| Crystal | Symmetry | System | Method | Remark | Result | expt. |
|---|---|---|---|---|---|---|
| tetragonal NaLiSeO<sub>4</sub>(1 0 0) | I-4, No. 82 | 5.3 Å thick layer | TASK | - | calculated smallest valence-to-conduction band gap at the same k-point 6.349 eV | - |
| BeZnS2 | Pmc21 | - | HSE06 | - | calculated smallest valence-to-conduction band gap at the same k-point 4.459 eV; hole conductivity effective mass (directional harmonic mean) 0.581 m_e | - |
| monoclinic Al<sub>5</sub>P<sub>2</sub>As<sub>3</sub>(1 0 0) | C2, No. 5 | 17.7 Å thick layer | HISS+SOC | - | calculated smallest valence-to-conduction band gap at the same k-point 1.314 eV | - |
| tetragonal Pb<sub>3</sub>Sn<sub>2</sub>S<sub>4</sub>Se(1 0 0) | I4mm, No. 107 | 8.3 Å thick layer | HISS+SOC | doubtful: the cells may differ in a second way, such as a distortion that only some of them made, so their differences needn't come from the stated change | calculated smallest valence-to-conduction band gap at the same k-point 1.310 eV | - |
| rhombohedral In<sub>3</sub>Al<sub>2</sub>PSb<sub>4</sub>(11-20) | R3m, No. 160 | 4.4 Å thick layer | PBEsol | - | calculated smallest valence-to-conduction band gap at the same k-point 1.467 eV | - |
| Cd3ZnTe4 | Pmc21 | - | HSE06 | - | calculated smallest valence-to-conduction band gap at the same k-point 1.629 eV | - |
| CdGeN2 | - | (010) film, about 14 Å thick (on the ordered crystal's own axes), with Zn for the outermost Cd | r2SCAN | - | calculated smallest valence-to-conduction band gap at the same k-point 1.393 eV | - |
| ZnTeMoO6 | P21212 | - | r2SCAN+D3(BJ) | - | calculated smallest valence-to-conduction band gap at the same k-point 3.354 eV | - |
| rhombohedral CsIF<sub>6</sub>(11-20) | R-3, No. 148 | 16.2 Å thick layer | HISS | - | calculated smallest valence-to-conduction band gap at the same k-point 6.234 eV | - |
| MgZn2Te3 | Cc | (010) surface, 19.8 Å film | LDA | - | calculated smallest valence-to-conduction band gap at the same k-point 1.607 eV | - |
| Ca<sub>2</sub>PbSnO<sub>6</sub> | - | (010)-oriented slab, thickness: approx. 12 Å, indexing: ordered cell, substitution: S for outermost O | HSE06 | - | calculated smallest valence-to-conduction band gap at the same k-point 1.990 eV | - |
| monoclinic TlSbF<sub>6</sub>(1 0 0) | C2/m, No. 12 | 7.6 Å thick layer | HSE06 | - | calculated smallest valence-to-conduction band gap at the same k-point 5.938 eV | - |
| hexagonal LaSF | P-6m2, No. 187 | - | HSE06 | - | calculated smallest valence-to-conduction band gap at the same k-point 2.550 eV | LaSF (tetragonal, PbFCl type, P4/nmm): optical gap 3.0 eV (diffuse reflectance) |
| orthorhombic Sc<sub>2</sub>S<sub>2</sub>Se | Immm, No. 71 | - | HSE06 | - | calculated smallest valence-to-conduction band gap at the same k-point 2.595 eV | - |
| orthorhombic La<sub>2</sub>OSe<sub>2</sub>(1 1 0) | Cmc2<sub>1</sub>, No. 36 | 16.1 Å thick layer | HSE06 | - | calculated smallest valence-to-conduction band gap at the same k-point 2.428 eV | - |
| rhombohedral MgZn<sub>3</sub>Se<sub>3</sub>Te(11-20) | R3m, No. 160 | 4.1 Å thick layer | HISS+SOC | - | calculated smallest valence-to-conduction band gap at the same k-point 3.747 eV | - |
| rutile HfO<sub>2</sub> | - | - | LDA | - | calculated smallest valence-to-conduction band gap at the same k-point 3.786 eV | HfO2 (phase not stated): smallest direct gap 5.9 eV |
| monoclinic HfPt<sub>4</sub>S<sub>4</sub>Se<sub>6</sub> | C2/m, No. 12 | two-dimensional (2D) nanosheet, number of layers: 1 | HSE06+D3(BJ) | - | calculated smallest valence-to-conduction band gap at the same k-point 2.035 eV | - |
| tetragonal Ba<sub>2</sub>TeH<sub>2</sub> | I4/mmm, No. 139 | - | LDA | - | calculated smallest valence-to-conduction band gap at the same k-point 1.537 eV | - |
| hexagonal K<sub>4</sub>MgCdSn<sub>2</sub>(11-20) | P-6m2, No. 187 | 10.4 Å thick layer | HSE12s | - | calculated smallest valence-to-conduction band gap at the same k-point 0.387 eV | - |
| B2CS | I-42d | (110) surface, 5.8 Å film | GW (G₀W₀@PBEsol) | - | calculated smallest valence-to-conduction band gap at the same k-point 2.572 eV | - |
| orthorhombic In<sub>3</sub>Ga<sub>2</sub>As<sub>3</sub>Sb<sub>2</sub>(0 1 0) | Imm2, No. 44 | 4.3 Å thick layer | r2SCAN | - | calculated smallest valence-to-conduction band gap at the same k-point 0.618 eV | - |
| monoclinic Cu<sub>2</sub>CdSiS<sub>3</sub>Se(0 1 0) | Cm, No. 8 | 11.6 Å thick layer | HSE06 | - | calculated smallest valence-to-conduction band gap at the same k-point 2.444 eV | - |
| ZnP2 | Pna21 | (100) surface, 4.6 Å film | r2SCAN | - | calculated smallest valence-to-conduction band gap at the same k-point 2.050 eV | bulk ZnP2 (P41212): smallest direct gap 2.46 eV (optical spectra) |
| trigonal CaSnTeO<sub>6</sub>(11-20) | P312, No. 149 | 10.6 Å thick layer | PBEsol | - | calculated smallest valence-to-conduction band gap at the same k-point 1.485 eV | - |
| Mg2Si3O8 | C2/m | (110) surface, 9.4 Å film | HISS | - | calculated smallest valence-to-conduction band gap at the same k-point 7.270 eV | - |
| orthorhombic Pd<sub>2</sub>S<sub>3</sub> | Pmmn, No. 59 | two-dimensional (2D) nanosheet, 2L | vdW-DF-cx | doubtful: the gap is so narrow that the bands may be crossed or inverted | calculated smallest valence-to-conduction band gap at the same k-point 0.453 eV | - |
| ThOHCl | R-3m | sheet, 2 layers | HSE06+D3(BJ) | - | calculated smallest valence-to-conduction band gap at the same k-point 5.537 eV | - |
| monoclinic Sr<sub>4</sub>BiBr<sub>5</sub> | C2/m, No. 12 | - | LDA | - | calculated smallest valence-to-conduction band gap at the same k-point 1.030 eV | - |
| NaLiTe | Pnma | (010) surface, 4.6 Å film | GAM | - | calculated smallest valence-to-conduction band gap at the same k-point 1.699 eV | - |
| triclinic CuAsO<sub>2</sub> | P-1, No. 2 | two-dimensional (2D) nanosheet, 2L | HSE06+D3(BJ) | - | calculated smallest valence-to-conduction band gap at the same k-point 2.701 eV; hole conductivity effective mass (directional harmonic mean) 0.848 m_e | - |
| monoclinic InGaS<sub>2</sub>(0 1 0) | P2<sub>1</sub>/m, No. 11 | 11.0 Å thick layer | vdW-DF3-opt1 | - | calculated smallest valence-to-conduction band gap at the same k-point 1.626 eV | - |